DFT results

cubic Fe2MoAl (#225); r2SCAN, quasi-harmonic to first order; mean linear thermal expansion at 300 K by r2SCAN: 10.45 10⁻⁶/K; mean linear thermal expansion from 300 to 1000 K by r2SCAN: 11.5 10⁻⁶/K; mean Grüneisen parameter at 300 K by r2SCAN: 1.62; thermal pressure coefficient at 300 K by r2SCAN: 4.73 MPa/K
orthorhombic vanadium(II) oxide (#59); r2SCAN, quasi-harmonic to first order; mean linear thermal expansion at 300 K by r2SCAN: 8.1 10⁻⁶/K; mean linear thermal expansion from 300 to 1000 K by r2SCAN: 9.8 10⁻⁶/K; mean Grüneisen parameter at 300 K by r2SCAN: 1.31; thermal pressure coefficient at 300 K by r2SCAN: 4.38 MPa/K
FeCo (Fd-3m); r2SCAN, quasi-harmonic to first order; mean linear thermal expansion at 300 K by r2SCAN: 8.74 10⁻⁶/K; mean linear thermal expansion from 300 to 1000 K by r2SCAN: 9.3 10⁻⁶/K; mean Grüneisen parameter at 300 K by r2SCAN: 1.52; thermal pressure coefficient at 300 K by r2SCAN: 5.09 MPa/K
hexagonal Nb3Te4 (#176); r2SCAN, quasi-harmonic to first order; mean linear thermal expansion at 300 K by r2SCAN: 10.2 10⁻⁶/K; mean linear thermal expansion from 300 to 1000 K by r2SCAN: 10.5 10⁻⁶/K; mean Grüneisen parameter at 300 K by r2SCAN: 1.19; thermal pressure coefficient at 300 K by r2SCAN: 1.79 MPa/K
zinc-blende cadmium(II) telluride; r2SCAN+rVV10, quasi-harmonic to first order; mean linear thermal expansion at 300 K by r2SCAN: 4.4 10⁻⁶/K; mean linear thermal expansion from 300 to 1000 K by r2SCAN: 4.6 10⁻⁶/K; mean Grüneisen parameter at 300 K by r2SCAN: 0.47; thermal pressure coefficient at 300 K by r2SCAN: 0.55 MPa/K; vs measured: linear thermal expansion coefficient = 4.9 10⁻⁶/K (zincblende, average), Grüneisen parameter = -0.85 (zincblende, low-temperature limit, from thermal expansion)
cubic BaInO3 (#221); r2SCAN, quasi-harmonic to first order; mean linear thermal expansion at 300 K by r2SCAN: 16.61 10⁻⁶/K; mean linear thermal expansion from 300 to 1000 K by r2SCAN: 18.0 10⁻⁶/K; mean Grüneisen parameter at 300 K by r2SCAN: 2.29; thermal pressure coefficient at 300 K by r2SCAN: 5.59 MPa/K
NiAs-type titanium monoantimonide (#194); r2SCAN+rVV10, quasi-harmonic to first order; mean linear thermal expansion at 300 K by r2SCAN: 8.4 10⁻⁶/K; mean linear thermal expansion from 300 to 1000 K by r2SCAN: 9.0 10⁻⁶/K; mean Grüneisen parameter at 300 K by r2SCAN: 1.31; thermal pressure coefficient at 300 K by r2SCAN: 2.38 MPa/K
monoclinic CuSn2As3 (#9); r2SCAN, quasi-harmonic to first order; mean linear thermal expansion at 300 K by r2SCAN: 7.2 10⁻⁶/K; mean linear thermal expansion from 300 to 1000 K by r2SCAN: 7.7 10⁻⁶/K; mean Grüneisen parameter at 300 K by r2SCAN: 0.87; thermal pressure coefficient at 300 K by r2SCAN: 1.34 MPa/K
orthorhombic YNi5B2 (#71); r2SCAN, quasi-harmonic to first order; mean linear thermal expansion at 300 K by r2SCAN: 10.19 10⁻⁶/K; mean linear thermal expansion from 300 to 1000 K by r2SCAN: 11.3 10⁻⁶/K; mean Grüneisen parameter at 300 K by r2SCAN: 1.77; thermal pressure coefficient at 300 K by r2SCAN: 5.79 MPa/K
rhombohedral Ti3Nb3Sn2 (#155); r2SCAN, quasi-harmonic to first order; mean linear thermal expansion at 300 K by r2SCAN: 8.1 10⁻⁶/K; mean linear thermal expansion from 300 to 1000 K by r2SCAN: 8.4 10⁻⁶/K; mean Grüneisen parameter at 300 K by r2SCAN: 1.53; thermal pressure coefficient at 300 K by r2SCAN: 3.41 MPa/K
zinc-blende ZnS (#216); r2SCAN, quasi-harmonic to first order; mean linear thermal expansion at 300 K by r2SCAN: 7.1 10⁻⁶/K; mean linear thermal expansion from 300 to 1000 K by r2SCAN: 8.0 10⁻⁶/K; mean Grüneisen parameter at 300 K by r2SCAN: 0.87; thermal pressure coefficient at 300 K by r2SCAN: 1.65 MPa/K; vs measured: linear thermal expansion coefficient = 6.2 10⁻⁶/K (zincblende, 300 K), Grüneisen parameter = -0.14 (zincblende, low-temperature limit, from thermal expansion)
zinc-blende gallium monophosphide; r2SCAN, quasi-harmonic to first order; mean linear thermal expansion at 300 K by r2SCAN: 5.2 10⁻⁶/K; mean linear thermal expansion from 300 to 1000 K by r2SCAN: 6.1 10⁻⁶/K; mean Grüneisen parameter at 300 K by r2SCAN: 0.76; thermal pressure coefficient at 300 K by r2SCAN: 1.36 MPa/K; thermal expansion along a at 300 K by r2SCAN: 5.2 10⁻⁶/K; thermal expansion along b at 300 K by r2SCAN: 5.2 10⁻⁶/K; vs measured: linear thermal expansion coefficient = 5.3 10⁻⁶/K (zincblende, 300 K), Grüneisen parameter = 0.76 (high-temperature value, thermal expansion), linear thermal expansion coefficient = 4.65 10⁻⁶/K (295 K)
orthorhombic ErIrGe2 (#71); r2SCAN, quasi-harmonic to first order; mean linear thermal expansion at 300 K by r2SCAN: 8.7 10⁻⁶/K; mean linear thermal expansion from 300 to 1000 K by r2SCAN: 9.0 10⁻⁶/K; mean Grüneisen parameter at 300 K by r2SCAN: 1.66; thermal pressure coefficient at 300 K by r2SCAN: 3.53 MPa/K
monoclinic AlNbO4 (C2/m); r2SCAN, quasi-harmonic to first order; mean linear thermal expansion at 300 K by r2SCAN: 3.5 10⁻⁶/K; mean linear thermal expansion from 300 to 1000 K by r2SCAN: 4.9 10⁻⁶/K; mean Grüneisen parameter at 300 K by r2SCAN: 0.79; thermal pressure coefficient at 300 K by r2SCAN: 1.95 MPa/K
rhombohedral Mg3IrO6 (#148); r2SCAN, quasi-harmonic to first order; mean linear thermal expansion at 300 K by r2SCAN: 9.2 10⁻⁶/K; mean linear thermal expansion from 300 to 1000 K by r2SCAN: 11.1 10⁻⁶/K; mean Grüneisen parameter at 300 K by r2SCAN: 1.35; thermal pressure coefficient at 300 K by r2SCAN: 3.85 MPa/K
orthorhombic Zr2Co2Ga (#71); r2SCAN, quasi-harmonic to first order; mean linear thermal expansion at 300 K by r2SCAN: 9.32 10⁻⁶/K; mean linear thermal expansion from 300 to 1000 K by r2SCAN: 9.7 10⁻⁶/K; mean Grüneisen parameter at 300 K by r2SCAN: 1.56; thermal pressure coefficient at 300 K by r2SCAN: 3.88 MPa/K
chalcopyrite cadmium silicon diarsenide; r2SCAN, quasi-harmonic to first order; mean linear thermal expansion at 300 K by r2SCAN: 5.98 10⁻⁶/K; mean linear thermal expansion from 300 to 1000 K by r2SCAN: 6.6 10⁻⁶/K; mean Grüneisen parameter at 300 K by r2SCAN: 0.77; thermal pressure coefficient at 300 K by r2SCAN: 1.20 MPa/K
monoclinic AgInSeS (#9); r2SCAN+rVV10, quasi-harmonic to first order; mean linear thermal expansion at 300 K by r2SCAN: 3.3 10⁻⁶/K; mean linear thermal expansion from 300 to 1000 K by r2SCAN: 3.8 10⁻⁶/K; mean Grüneisen parameter at 300 K by r2SCAN: 0.34; thermal pressure coefficient at 300 K by r2SCAN: 0.52 MPa/K; thermal expansion along a at 300 K by r2SCAN: 4.9 10⁻⁶/K; thermal expansion along b at 300 K by r2SCAN: 8.0 10⁻⁶/K
rhombohedral Al6MoO12 (#148); r2SCAN, quasi-harmonic to first order; mean linear thermal expansion at 300 K by r2SCAN: 7.5 10⁻⁶/K; mean linear thermal expansion from 300 to 1000 K by r2SCAN: 9.4 10⁻⁶/K; mean Grüneisen parameter at 300 K by r2SCAN: 1.68; thermal pressure coefficient at 300 K by r2SCAN: 5.24 MPa/K
VCoAs (Pnma); r2SCAN, quasi-harmonic to first order; mean linear thermal expansion at 300 K by r2SCAN: 9.83 10⁻⁶/K; mean linear thermal expansion from 300 to 1000 K by r2SCAN: 10.6 10⁻⁶/K; mean Grüneisen parameter at 300 K by r2SCAN: 1.67; thermal pressure coefficient at 300 K by r2SCAN: 4.88 MPa/K
monoclinic MnCo3B4 (#6); r2SCAN, quasi-harmonic to first order; mean linear thermal expansion at 300 K by r2SCAN: 10.0 10⁻⁶/K; mean linear thermal expansion from 300 to 1000 K by r2SCAN: 11.7 10⁻⁶/K; mean Grüneisen parameter at 300 K by r2SCAN: 1.94; thermal pressure coefficient at 300 K by r2SCAN: 7.61 MPa/K
orthorhombic InGaS3 (#36); r2SCAN+rVV10, quasi-harmonic to first order; mean linear thermal expansion at 300 K by r2SCAN: 9.8 10⁻⁶/K; mean linear thermal expansion from 300 to 1000 K by r2SCAN: 10.4 10⁻⁶/K; mean Grüneisen parameter at 300 K by r2SCAN: 0.55; thermal pressure coefficient at 300 K by r2SCAN: 0.92 MPa/K
orthorhombic Zr3Ag4Zn2 (#66); r2SCAN+rVV10, quasi-harmonic to first order; mean linear thermal expansion at 300 K by r2SCAN: 12.8 10⁻⁶/K; mean linear thermal expansion from 300 to 1000 K by r2SCAN: 13.3 10⁻⁶/K; mean Grüneisen parameter at 300 K by r2SCAN: 1.95; thermal pressure coefficient at 300 K by r2SCAN: 4.42 MPa/K
orthorhombic CrCoSi (#62); r2SCAN, quasi-harmonic to first order; mean linear thermal expansion at 300 K by r2SCAN: 8.85 10⁻⁶/K; mean linear thermal expansion from 300 to 1000 K by r2SCAN: 9.9 10⁻⁶/K; mean Grüneisen parameter at 300 K by r2SCAN: 1.47; thermal pressure coefficient at 300 K by r2SCAN: 4.31 MPa/K
monoclinic CrFe2As6 (#10); r2SCAN, quasi-harmonic to first order; mean linear thermal expansion at 300 K by r2SCAN: 11.0 10⁻⁶/K; mean linear thermal expansion from 300 to 1000 K by r2SCAN: 12.3 10⁻⁶/K; mean Grüneisen parameter at 300 K by r2SCAN: 1.42; thermal pressure coefficient at 300 K by r2SCAN: 3.36 MPa/K
alpha-Zn2V2O7 (C2/c); r2SCAN, quasi-harmonic to first order; mean linear thermal expansion at 300 K by r2SCAN: 1.5 10⁻⁶/K; mean linear thermal expansion from 300 to 1000 K by r2SCAN: 2.7 10⁻⁶/K; mean Grüneisen parameter at 300 K by r2SCAN: 0.10; thermal pressure coefficient at 300 K by r2SCAN: 0.23 MPa/K; thermal expansion along a at 300 K by r2SCAN: 1.0 10⁻⁶/K; thermal expansion along b at 300 K by r2SCAN: 5.4 10⁻⁶/K
Mn8Sn5 (Pnma); r2SCAN, quasi-harmonic to first order; mean linear thermal expansion at 300 K by r2SCAN: 17.7 10⁻⁶/K; mean linear thermal expansion from 300 to 1000 K by r2SCAN: 18.0 10⁻⁶/K; mean Grüneisen parameter at 300 K by r2SCAN: 1.53; thermal pressure coefficient at 300 K by r2SCAN: 3.33 MPa/K
tetragonal Hf2ZrSi2 (#127); r2SCAN, quasi-harmonic to first order; mean linear thermal expansion at 300 K by r2SCAN: 7.2 10⁻⁶/K; mean linear thermal expansion from 300 to 1000 K by r2SCAN: 7.8 10⁻⁶/K; mean Grüneisen parameter at 300 K by r2SCAN: 1.46; thermal pressure coefficient at 300 K by r2SCAN: 3.06 MPa/K
Lu2S3 (R-3c); r2SCAN, quasi-harmonic to first order; mean linear thermal expansion at 300 K by r2SCAN: 6.6 10⁻⁶/K; mean linear thermal expansion from 300 to 1000 K by r2SCAN: 7.1 10⁻⁶/K; mean Grüneisen parameter at 300 K by r2SCAN: 0.99; thermal pressure coefficient at 300 K by r2SCAN: 1.60 MPa/K
cubic MgHf3N4 (#221); r2SCAN, quasi-harmonic to first order; mean linear thermal expansion at 300 K by r2SCAN: 6.4 10⁻⁶/K; mean linear thermal expansion from 300 to 1000 K by r2SCAN: 7.6 10⁻⁶/K; mean Grüneisen parameter at 300 K by r2SCAN: 1.70; thermal pressure coefficient at 300 K by r2SCAN: 4.85 MPa/K
tetragonal NbMnPd6 (#123); r2SCAN, quasi-harmonic to first order; mean linear thermal expansion at 300 K by r2SCAN: 11.56 10⁻⁶/K; mean linear thermal expansion from 300 to 1000 K by r2SCAN: 11.9 10⁻⁶/K; mean Grüneisen parameter at 300 K by r2SCAN: 2.30; thermal pressure coefficient at 300 K by r2SCAN: 6.07 MPa/K
CrB-type tantalum monoboride; r2SCAN, quasi-harmonic to first order; mean linear thermal expansion at 300 K by r2SCAN: 4.88 10⁻⁶/K; mean linear thermal expansion from 300 to 1000 K by r2SCAN: 6.0 10⁻⁶/K; mean Grüneisen parameter at 300 K by r2SCAN: 1.56; thermal pressure coefficient at 300 K by r2SCAN: 4.30 MPa/K